GaAlP2 (R3m)
functional: PBEsol
reciprocal of the direction-averaged inverse hole effective mass: 0.261 m₀
arithmetic mean of the Voigt and Reuss shear moduli: 49.11 GPa
modulus of elasticity (Hill average): 123.7 GPa
elastic modulus C11: 160.3 GPa
elastic modulus C12: 53.18 GPa

hexagonal MoP, -1.5% uniaxial strain along [11-20], other dimensions held
functional: PBEsol
lowest zone-center optical phonon frequency (negative if imaginary): 418.1 cm-1
electron-phonon coupling constant λ: 0.265
electronic mean free path at T = 300 K: 11.68 nm

cubic BaCl2
functional: GW (G0W0 from PBE)
theoretical electronic band gap: 7.79 eV

TiCuAl2 (#187)
functional: PBE
mean density of states in a window of roughly ±0.2 eV centred on EF: 0.449 states/eV per atom
average Fermi velocity: 3.958 10⁵ m/s

hcp Y (#194), -0.75% biaxial strain in the (11-20) plane
functional: PBEsol
(11-20) out-of-plane strain: 0.492 %

NiAs-type ScTe, +2.4% uniaxial strain along [0001]
functional: PBEsol
mean atomic volume: 24.6 Å³/atom

ordered Sc0.5Ga0.5N (#166), -1% biaxial strain in the (0001) plane
functional: PBEsol
unit cell dimension a: 3.074 Å
unit-cell edge length c: 14.82 Å
crystallographic density Dx: 5.859 g/cm3
average nearest-neighbour interatomic distance: 2.149 Å
shortest bond length from Sc to its first coordination sphere: 2.189 Å
distance from Sc to its farthest first-shell neighbor: 2.189 Å

α-CuGaO2
functional: PET-OMat-S+D3(BJ) (machine-learned potential)
mean atomic volume: 11.1 Å³/atom
experiment: volume = 11.32 Å³/atom (diffraction)